Q: What does DFT (PBE) give for Au4C2Ge in R3m, #160 (3 GPa)?
A: The cell volume per atom is 15.9 Å³ per atom.

Q: What does PET-OMat-S+D3(BJ) (machine-learned potential) give for AlH3 in Pnnm?
A: The cell volume per atom is 9.3 Å³ per atom.
As measured, AlH3 (Pnnm) has a volume of 9.52 Å³/atom (293 K, diffraction).